[Boltzmann equation in the hybrid HSE06] VTi2O4 in No. 43 (remark: without scattering by spins): ratio of largest to smallest principal lattice thermal conductivity at room temperature from the phonon Boltzmann equation at the HSE06 level = 1.61, κL along the lowest-κ direction at room temperature (HSE06, BTE) = 7.83 W/m-K, average lattice thermal conductivity at room temperature (HSE06) = 9.91 W/m-K
[Boltzmann equation in the hybrid HSE06] MgHg4Te5 in I-4m2 (remark: k-mesh untested): ratio of largest to smallest principal lattice thermal conductivity at room temperature from the phonon Boltzmann equation at the HSE06 level = 1.24, lowest principal lattice thermal conductivity κ_lat at room temperature with the HSE06 hybrid functional = 0.89 W/m-K, HSE06-BTE ⟨κl⟩ at room temperature = 1.03 W/m-K
[Boltzmann equation in the hybrid HSE06] Y2CTe in P63/mmc (remark: without scattering by electrons; metallic, and in good metals electrons carry most of the heat; the lattice part leaves out scattering by electrons, so may be too high): ratio of largest to smallest principal lattice thermal conductivity at room temperature from the phonon Boltzmann equation at the HSE06 level = 1.15, κL along the lowest-κ direction at room temperature (HSE06, BTE) = 5.17 W/m-K, average lattice thermal conductivity at room temperature (HSE06) = 5.43 W/m-K
[Boltzmann equation in the hybrid HSE06] Li4Ni3FeP4O16 in No. 6 (remark: without scattering by spins): ratio of largest to smallest principal lattice thermal conductivity at room temperature from the phonon Boltzmann equation at the HSE06 level = 1.32, κL along the lowest-κ direction at room temperature (HSE06, BTE) = 3.14 W/m-K, average lattice thermal conductivity at room temperature (HSE06) = 3.65 W/m-K
[Boltzmann equation in the hybrid HSE06] Er4Si3 in No. 220 (remark: without scattering by electrons; metallic, and in good metals electrons carry most of the heat; the lattice part leaves out scattering by electrons, so may be too high): ratio of largest to smallest principal lattice thermal conductivity at room temperature from the phonon Boltzmann equation at the HSE06 level = 1.00, κL along the lowest-κ direction at room temperature (HSE06, BTE) = 6.78 W/m-K, HSE06-BTE ⟨κl⟩ at room temperature = 6.78 W/m-K
[Boltzmann equation in the hybrid HSE06] CrFeMgO4 in No. 74 (remark: without scattering by spins): ratio of largest to smallest principal lattice thermal conductivity at room temperature from the phonon Boltzmann equation at the HSE06 level = 1.08, lowest principal lattice thermal conductivity κ_lat at room temperature with the HSE06 hybrid functional = 29.88 W/m-K, HSE06-BTE ⟨κl⟩ at room temperature = 30.80 W/m-K
[Boltzmann equation in the hybrid HSE06] VCrMgO4 in No. 74 (remark: without scattering by spins): ratio of largest to smallest principal lattice thermal conductivity at room temperature from the phonon Boltzmann equation at the HSE06 level = 1.24, κL along the lowest-κ direction at room temperature (HSE06, BTE) = 29.11 W/m-K, HSE06-BTE ⟨κl⟩ at room temperature = 33.45 W/m-K, average lattice thermal conductivity at room temperature for a grain size of 50 nm (HSE06) = 11.8 W/m-K
[Boltzmann equation in the hybrid HSE06] vanadium monoxide (VO) in No. 59 (remark: without scattering by spins): ratio of largest to smallest principal lattice thermal conductivity at room temperature from the phonon Boltzmann equation at the HSE06 level = 1.37, lowest principal lattice thermal conductivity κ_lat at room temperature with the HSE06 hybrid functional = 49.4 W/m-K, HSE06-BTE ⟨κl⟩ at room temperature = 58.33 W/m-K
[Boltzmann equation in the hybrid HSE06] V2Si2O7 in No. 2 (remark: without scattering by spins): ratio of largest to smallest principal lattice thermal conductivity at room temperature from the phonon Boltzmann equation at the HSE06 level = 1.05, κL along the lowest-κ direction at room temperature (HSE06, BTE) = 6.20 W/m-K, average lattice thermal conductivity at room temperature (HSE06) = 6.4 W/m-K
[Boltzmann equation in the hybrid HSE06] nickel germanate (Ni2GeO4) in No. 62 (remark: without scattering by spins): ratio of largest to smallest principal lattice thermal conductivity at room temperature from the phonon Boltzmann equation at the HSE06 level = 1.74, κL along the lowest-κ direction at room temperature (HSE06, BTE) = 7.09 W/m-K, average lattice thermal conductivity at room temperature (HSE06) = 9.83 W/m-K
[Boltzmann equation in the hybrid HSE06] NiBi2O6 in No. 136 (remark: without scattering by spins): ratio of largest to smallest principal lattice thermal conductivity at room temperature from the phonon Boltzmann equation at the HSE06 level = 1.14, κL along the lowest-κ direction at room temperature (HSE06, BTE) = 12.12 W/m-K, HSE06-BTE ⟨κl⟩ at room temperature = 12.68 W/m-K
[Boltzmann equation in the hybrid HSE06] Gd6MnPo2 in P-62m (remark: without scattering by electrons or spins, k-mesh untested; metallic, and in good metals electrons carry most of the heat; the lattice part leaves out scattering by electrons, so may be too high): ratio of largest to smallest principal lattice thermal conductivity at room temperature from the phonon Boltzmann equation at the HSE06 level = 1.32, κL along the lowest-κ direction at room temperature (HSE06, BTE) = 1.02 W/m-K, average lattice thermal conductivity at room temperature (HSE06) = 1.13 W/m-K
[Boltzmann equation in the hybrid HSE06] ferropseudobrookite (iron dititanate) (remark: without scattering by spins): ratio of largest to smallest principal lattice thermal conductivity at room temperature from the phonon Boltzmann equation at the HSE06 level = 1.17, κL along the lowest-κ direction at room temperature (HSE06, BTE) = 6.82 W/m-K, average lattice thermal conductivity at room temperature (HSE06) = 7.25 W/m-K
[Boltzmann equation in the hybrid HSE06] ilmenite-type MgGeO3 in R-3: ratio of largest to smallest principal lattice thermal conductivity at room temperature from the phonon Boltzmann equation at the HSE06 level = 1.29, κL along the lowest-κ direction at room temperature (HSE06, BTE) = 13.64 W/m-K, mode-averaged phonon linewidth normalized by frequency at room temperature with the HSE06 hybrid functional = 1.2 %, HSE06-BTE ⟨κl⟩ at room temperature = 16.26 W/m-K
[Boltzmann equation in the hybrid HSE06] SnLa2Te in No. 15 (remark: without scattering by electrons; metallic, and in good metals electrons carry most of the heat; the lattice part leaves out scattering by electrons, so may be too high): ratio of largest to smallest principal lattice thermal conductivity at room temperature from the phonon Boltzmann equation at the HSE06 level = 1.16, κL along the lowest-κ direction at room temperature (HSE06, BTE) = 12.14 W/m-K, HSE06-BTE ⟨κl⟩ at room temperature = 13.20 W/m-K, average lattice thermal conductivity at room temperature for a grain size of 20 nm (HSE06) = 4.5 W/m-K
[Boltzmann equation in the hybrid HSE06] ilmenite-type calcium stannate: ratio of largest to smallest principal lattice thermal conductivity at room temperature from the phonon Boltzmann equation at the HSE06 level = 1.46, κL along the lowest-κ direction at room temperature (HSE06, BTE) = 9.13 W/m-K, mode-averaged phonon linewidth normalized by frequency at room temperature with the HSE06 hybrid functional = 1.5 %, HSE06-BTE ⟨κl⟩ at room temperature = 11.92 W/m-K; vs experiment: CaSnO3 (Pnma): thermal conductivity 0.03 W/(cm K) (337.4 K, specimen density 5.08 g/cm3, 0.57% water absorption, second run)
[Boltzmann equation in the hybrid HSE06] copper(II) orthovanadate (Cu3V2O8) in No. 2 (remark: without scattering by spins): ratio of largest to smallest principal lattice thermal conductivity at room temperature from the phonon Boltzmann equation at the HSE06 level = 5.79, κL along the lowest-κ direction at room temperature (HSE06, BTE) = 2.11 W/m-K, average lattice thermal conductivity at room temperature (HSE06) = 8.02 W/m-K
[Boltzmann equation in the hybrid HSE06] SnIn2Te in No. 122 (remark: k-mesh untested): ratio of largest to smallest principal lattice thermal conductivity at room temperature from the phonon Boltzmann equation at the HSE06 level = 1.10, κL along the lowest-κ direction at room temperature (HSE06, BTE) = 3.76 W/m-K, HSE06-BTE ⟨κl⟩ at room temperature = 4.01 W/m-K, average lattice thermal conductivity at room temperature for a grain size of 20 nm (HSE06) = 1.17 W/m-K
[Boltzmann equation in the hybrid HSE06] NbHfO4 in No. 109 (remark: without scattering by spins): ratio of largest to smallest principal lattice thermal conductivity at room temperature from the phonon Boltzmann equation at the HSE06 level = 1.15, κL along the lowest-κ direction at room temperature (HSE06, BTE) = 10.40 W/m-K, average lattice thermal conductivity at room temperature (HSE06) = 10.9 W/m-K
[Boltzmann equation in the hybrid HSE06] GaGd3O6 in No. 36 (remark: without scattering by spins): ratio of largest to smallest principal lattice thermal conductivity at room temperature from the phonon Boltzmann equation at the HSE06 level = 1.65, κL along the lowest-κ direction at room temperature (HSE06, BTE) = 3.16 W/m-K, average lattice thermal conductivity at room temperature (HSE06) = 4.14 W/m-K; vs experiment: thermal conductivity 3.2 W/(m K) (polycrystal, 98% dense, 295 K, laser flash)
[Boltzmann equation in the hybrid HSE06] ZnBeGe2Sb4 in No. 121 (remark: without scattering by electrons; metallic, and in good metals electrons carry most of the heat; the lattice part leaves out scattering by electrons, so may be too high): ratio of largest to smallest principal lattice thermal conductivity at room temperature from the phonon Boltzmann equation at the HSE06 level = 1.13, κL along the lowest-κ direction at room temperature (HSE06, BTE) = 24.62 W/m-K, average lattice thermal conductivity at room temperature (HSE06) = 26.84 W/m-K
[Boltzmann equation in the hybrid HSE06] NiBiIO6 in No. 163 (remark: without scattering by spins): ratio of largest to smallest principal lattice thermal conductivity at room temperature from the phonon Boltzmann equation at the HSE06 level = 1.16, κL along the lowest-κ direction at room temperature (HSE06, BTE) = 3.72 W/m-K, average lattice thermal conductivity at room temperature (HSE06) = 4.12 W/m-K
[Boltzmann equation in the hybrid HSE06] V3SnO9 in No. 9 (remark: without scattering by spins): ratio of largest to smallest principal lattice thermal conductivity at room temperature from the phonon Boltzmann equation at the HSE06 level = 1.22, κL along the lowest-κ direction at room temperature (HSE06, BTE) = 1.15 W/m-K, average lattice thermal conductivity at room temperature (HSE06) = 1.2 W/m-K
[Boltzmann equation in the hybrid HSE06] InCu3O6 in No. 65 (remark: without scattering by spins, k-mesh untested): ratio of largest to smallest principal lattice thermal conductivity at room temperature from the phonon Boltzmann equation at the HSE06 level = 1.23, κL along the lowest-κ direction at room temperature (HSE06, BTE) = 11.49 W/m-K, average lattice thermal conductivity at room temperature (HSE06) = 12.9 W/m-K
[Boltzmann equation in the hybrid HSE06+D3] Ge2Se3 in No. 166 (remark: without scattering by electrons; metallic, and in good metals electrons carry most of the heat; the lattice part leaves out scattering by electrons, so may be too high): ratio of largest to smallest principal lattice thermal conductivity at room temperature from the phonon Boltzmann equation at the HSE06 level = 4.61, κL along the lowest-κ direction at room temperature (HSE06, BTE) = 0.95 W/m-K, HSE06-BTE ⟨κl⟩ at room temperature = 3.24 W/m-K, average lattice thermal conductivity at room temperature for a grain size of 20 nm (HSE06) = 2 W/m-K
[Boltzmann equation in the hybrid HSE06] FeCuPr2O6 in No. 14 (remark: without scattering by spins): ratio of largest to smallest principal lattice thermal conductivity at room temperature from the phonon Boltzmann equation at the HSE06 level = 1.33, κL along the lowest-κ direction at room temperature (HSE06, BTE) = 4.62 W/m-K, average lattice thermal conductivity at room temperature (HSE06) = 5.6 W/m-K
[Boltzmann equation in the hybrid HSE06] NiGeO3 in No. 148 (remark: without scattering by spins): ratio of largest to smallest principal lattice thermal conductivity at room temperature from the phonon Boltzmann equation at the HSE06 level = 1.13, κL along the lowest-κ direction at room temperature (HSE06, BTE) = 15.58 W/m-K, average lattice thermal conductivity at room temperature (HSE06) = 16.9 W/m-K
[Boltzmann equation in the hybrid HSE06+D3] Pt2Se3 in No. 166 (remark: without scattering by electrons; metallic, and in good metals electrons carry most of the heat; the lattice part leaves out scattering by electrons, so may be too high): ratio of largest to smallest principal lattice thermal conductivity at room temperature from the phonon Boltzmann equation at the HSE06 level = 11.14, κL along the lowest-κ direction at room temperature (HSE06, BTE) = 2.68 W/m-K, HSE06-BTE ⟨κl⟩ at room temperature = 20.77 W/m-K, average lattice thermal conductivity at room temperature for a grain size of 50 nm (HSE06) = 8.8 W/m-K
[Boltzmann equation in the hybrid HSE06] In2Y4O in No. 11 (remark: without scattering by electrons; metallic, and in good metals electrons carry most of the heat; the lattice part leaves out scattering by electrons, so may be too high): ratio of largest to smallest principal lattice thermal conductivity at room temperature from the phonon Boltzmann equation at the HSE06 level = 1.40, κL along the lowest-κ direction at room temperature (HSE06, BTE) = 1.90 W/m-K, average lattice thermal conductivity at room temperature (HSE06) = 2.21 W/m-K
[Boltzmann equation in the hybrid HSE06] Y2GeP in No. 63 (remark: without scattering by electrons; metallic, and in good metals electrons carry most of the heat; the lattice part leaves out scattering by electrons, so may be too high): ratio of largest to smallest principal lattice thermal conductivity at room temperature from the phonon Boltzmann equation at the HSE06 level = 3.09, κL along the lowest-κ direction at room temperature (HSE06, BTE) = 4.42 W/m-K, average lattice thermal conductivity at room temperature (HSE06) = 10.2 W/m-K
[Boltzmann equation in the hybrid HSE06] VCaO2 in No. 166 (remark: without scattering by spins): ratio of largest to smallest principal lattice thermal conductivity at room temperature from the phonon Boltzmann equation at the HSE06 level = 1.25, κL along the lowest-κ direction at room temperature (HSE06, BTE) = 23.81 W/m-K, average lattice thermal conductivity at room temperature (HSE06) = 27.8 W/m-K
[Boltzmann equation in the hybrid HSE06] AgHf2N in No. 63 (remark: without scattering by electrons; metallic, and in good metals electrons carry most of the heat; the lattice part leaves out scattering by electrons, so may be too high): ratio of largest to smallest principal lattice thermal conductivity at room temperature from the phonon Boltzmann equation at the HSE06 level = 3.09, κL along the lowest-κ direction at room temperature (HSE06, BTE) = 3.90 W/m-K, average lattice thermal conductivity at room temperature (HSE06) = 8.5 W/m-K